Computed values

ScAuGe (space group P63mc), at 10 GPa; PBEsol (remark: doubtful); room-temperature resistivity 47.2 uOhm cm; vs expt.: ScAuGe (P63mc) at ambient pressure: resistivity 60 μΩ cm (polycrystal, 300 K)
lanthanum monoselenide (LaSe) (space group Fm-3m), constrained to the LaS lattice; PBEsol; room-temperature resistivity 13.3 uOhm cm; vs expt.: unstrained LaSe (NaCl type, Fm-3m): resistivity 50 μΩ cm